DFT results

According to r²SCAN, PtCoO2 in R-3m (+3% shear strain between [1-100] and [11-20]) has a density of states N(E) averaged over approximately EF ± 0.2 eV of 0.117 states/eV per atom, a direction-averaged Drude plasma frequency of 4.820 eV, an orientationally averaged ρλ figure of merit of 22.34 10⁻¹⁶ Ω m², a ΔE vs. the undeformed cell of 3.075 meV atom⁻¹ and a shear stress σs of 3.294 GPa.

According to r²SCAN, Ba2SiO4 in I4/mmm, tetragonal (remark: doubtful: two programs disagree under PBEsol) has an E_form of -2.9 eV per atom. In the lab, Ba2SiO4 (Pnma) shows a formation enthalpy of -2284.9 kJ/mol, or -3.383 eV/atom (298 K).

At the LDA level, Co2Zn2Ge in P-3m1, trigonal (-2.4% uniaxial strain parallel to [11-20]) (remark: without LO-TO splitting) shows a highest optical phonon frequency at Γ of 316 1/cm.

According to PBEsol, HfTiGe2C4 in P3m1, trigonal has a stiffness matrix element C33 of 326.7 GPa, a stiffness matrix element C44 of 18.44 GPa and a ν (Hill average) of 0.358.

According to PBEsol, ScCo2Sn in Fm-3m (at 10 GPa) has a volume of 14 A^3/atom. Experimentally, ScCo2Sn (Fm-3m) at ambient pressure has a volume of 14.81 Å³/atom (diffraction).

According to PBEsol, In4N3P in P3m1 has a lowest zone-center optical phonon frequency (negative if imaginary) of 42.21 1/cm.

At the HSE06 level, CaInVF6 in P312 (-0.75% uniaxial strain along [0001]) (remark: doubtful: two programs disagree under PBEsol) shows a lattice parameter c of 5.797 angstrom.

According to SevenNet-l3i5 (machine-learned potential), Y2ZrNiCu2Al3 in Amm2, orthorhombic has a volume of 18 A^3/atom.

According to r²SCAN+D3(BJ)-ATM, SrCdSSe in R3m, rhombohedral has a me* of 0.19 mₑ.

According to r²SCAN0, GaSiO3 in P-31m, trigonal has a calculated energy gap of 6.4 eV.

According to r²SCAN, SrCu2O2 in I4_1/amd, tetragonal (+1% uniaxial strain parallel to [001]) has a lowest zone-center optical phonon frequency (negative if imaginary) of 56.97 1/cm, a ⟨ε∞⟩ of 5.535, a long-wavelength refractive index n∞ averaged over polarisation directions of 2.353 and a Δn (ne − no) of -0.078.

At the HSE06 level, Y3Ir2Cu in P4/mmm (remark: doubtful) shows a density of states N(E) averaged over approximately EF ± 0.2 eV of 0.357 states/eV per atom.

According to PBEsol, In2PbCl6 in R3, rhombohedral has a volume of 28 A^3/atom.

At the HSE06 level, r-BN (-2% uniaxial strain parallel to [11-20]) shows a calculated energy gap of 5.3 eV. In the lab, unstrained BN (3-layer polytype, R3m) shows an optical gap of 5.95 eV (8 K, micro-photoluminescence).

At the HSE06 level, Hf3PtS7Te in R3m, rhombohedral shows a calculated energy gap of 1.1 eV.

At the HISS level, WRu2 in P-1, triclinic shows a density of states N(E) averaged over approximately EF ± 0.2 eV of 0.553 states/eV per atom.

At the WC level, MnRuCoAl in F-43m, cubic shows a magnetic moment per atom of 0.8 μB/atom.

According to PBEsol, Ti3Ta3C4N2 in P4mm, tetragonal has a calculated energy gap of 0.0 eV.

At the MACE-MPA-0 (machine-learned potential) level, Sc3AlN4 in Pm-3m, cubic (at p = 4 GPa) shows a volume of 11 A^3/atom.

According to rVV10, Ta3S2 in I4/mmm has an E_form of -0.7 eV per atom.

At the PET-OMAD-S (machine-learned potential) level, In5Ga2AsSb6 in R3m, rhombohedral shows a volume of 32 A^3/atom.

At the r²SCAN level, BaInGaTe4 in P-42m, tetragonal shows an orientationally averaged effective hole mass (harmonic average) of 0.701 mₑ.

At the LDA level, L12-ordered Pt3Ni shows a maximum site-projected spin moment of 0.680 μB.

At the PBEsol level, Sc6Ga2O in Fm-3m, cubic shows a ν (Hill average) of 0.264, a longitudinal wave speed cL in a polycrystal of 5.903 km/s, a transverse wave speed cT in a polycrystalline solid of 3.341 km/s and a Debye temperature (elastic) of 422.0 K.

According to r²SCAN+SOC, CaIrSn in P4/nmm, tetragonal has a density of states N(E) averaged over approximately EF ± 0.2 eV of 0.485 states/eV per atom.

According to HSE06, SrVZnF6 in P312 has a unit cell dimension a of 5.415 angstrom, a lattice parameter c of 5.198 angstrom, a ρ_calc of 3.999 g/cm3 and a mean distance to the closest neighbouring atom of 2.094 angstrom.

At the LDA level, Sc3InGaN5 in Imm2, orthorhombic (remark: doubtful: it includes the strain energy of another functional's geometry) shows an E_form of -1.4 eV per atom.

According to TASK, KRbAg2O4 in Amm2, orthorhombic has a calculated minimum direct energy gap of 1.948 eV.

At the r²SCAN level, In5Zn in Cmmm shows a ρ_calc of 7.238 g/cm3, a mean distance to the closest neighbouring atom of 3.055 angstrom, a unit cell dimension a of 5.036 angstrom, a lattice constant b of 13.27 angstrom, a lattice parameter c of 4.391 angstrom and a mean bond length between the Zn site and its 12 nearest neighbours of 3.228 angstrom.

According to PBEsol, NiCu6Zn in P4/mmm, tetragonal has a density of states N(E) averaged over approximately EF ± 0.2 eV of 0.352 states/eV per atom, a VRH shear modulus G of 61.43 GPa, a Hill-averaged Young's modulus of 164.3 GPa, a stiffness matrix element C11 of 273.6 GPa, a stiffness matrix element C12 of 82.07 GPa and a stiffness matrix element C13 of 147.4 GPa.

According to r²SCAN, ZrZnIn in P6_3/mmc, hexagonal has a density of states N(E) averaged over approximately EF ± 0.4 eV of 0.346 states/eV per atom and a highest Γ-point phonon frequency of the simulation cell of 225.5 1/cm.

According to PBEsol, Ga5NP4 in Imm2 has a VRH shear modulus G of 57.34 GPa, a Hill-averaged Young's modulus of 143.1 GPa, a ν (Hill average) of 0.248, a Vickers hardness predicted by an empirical model of 8.658 GPa and a longitudinal wave speed cL in a polycrystal of 6.186 km/s.